ferroelectric LiNbO3 (R3c), -1.2% uniaxial strain along [0001]; PET-OMat-S (machine-learned potential); average κ$_{L}$ at 300 K 3.531 W/mK; κ$_{L}$ perpendicular to c at 300 K 3.262 W/mK; c-axis lattice thermal conductivity at 300 K 4.070 W/mK; mean κ$_{lat}$ of the monoisotopic crystal at T = 300 K 3.535 W/mK [experiment: unstrained LiNbO3 (R3c): thermal conductivity 4.2 W/(m K) (300 K, may be up to 25% too high), thermal conductivity 4.5 W/(m K) (single crystal, in the basal plane, 300 K), thermal conductivity 4.4 W/(m K) (single crystal, along c, 300 K)]
niobium arsenide (NbAs$_{2}$) (No. 12), (001) biaxial strain, ε = +0.5%; optB86b-vdW; average volume per atom 18 Å³/atom [experiment: unstrained NbAs2 (C2/m): volume 18.01 Å³/atom (295 K, diffraction)]
K2NaBi (F-43m); PBEsol; average volume per atom 34 Å³/atom
Ba2CdWO6 (I4/m, #87), at 2 GPa; PBEsol (remark: without LO-TO splitting); maximum zone-center phonon frequency (no LO-TO splitting) 826 cm^-1 [experiment: Ba2CdWO6 (Fm-3m) at ambient pressure: highest zone-centre phonon 845 cm⁻¹ (powder, Raman)]
CsKAg2ZrS4 (P2); r2SCAN; d$_{min}$(S–first shell) 2.421 angstrom; distance from sulfur to the furthest atom in its first coordination sphere 2.604 angstrom
intermetallic MnFe$_{2}$Co (No. 139); PBEsol (remark: doubtful; without LO-TO splitting); maximum zone-center phonon frequency (no LO-TO splitting) 263 cm^-1
CdZnSeTe (I212121), at 6 GPa; DD-r2SCANH; calculated band gap 2.1 eV
intermetallic HfAg (No. 11); r2SCAN; average volume per atom 20 Å³/atom